First-principles data

body-centered tetragonal ZnO by PET-MAD-S 1.6 (machine-learned potential) => atomic volume 12.3 Å³ per atom [experimental value: ZnO (P63mc): volume 11.80 Å³/atom (diffraction)]
tetragonal NbZr2GeO8 (P-4m2) by PBE => atomic volume 11.3 Å³ per atom
cubic perovskite CsSrF3 by r²SCAN => atomic volume 21.8 Å³ per atom
rhombohedral LaPd2Si (R-3m) by PBEsol => atomic volume 19.7 Å³ per atom
monoclinic Mg3Zn5O8 (Pm) by MACE-MPA-0+D3(BJ) (machine-learned potential) => atomic volume 12.0 Å³ per atom
monoclinic BaSrTi2O6 (Pm) by PET-MAD-S 1.6 (machine-learned potential) => atomic volume 12.5 Å³ per atom
monoclinic In2AlSb3 (Cm), Cm ordered phase, 39% dissimilar pairs by PET-OMat-S (machine-learned potential) => atomic volume 34.3 Å³ per atom
SrZnHf2O6 (P4/mmm) by MACE-MPA-0 (machine-learned potential) => atomic volume 13.9 Å³ per atom